Simulation summary

TiTaN2 in P-3m1, neutral N vacancy, 36-atom cell, from the pure elements / r²SCAN+SOC (remark: doubtful: it includes the strain energy of another functional's geometry) / E_form: 3.66 eV
SiH in P-3m1 / r²SCAN+D3(BJ) / V/N: 15.9 Å³ per atom; vs expt.: volume 17.15 Å³/atom (diffraction)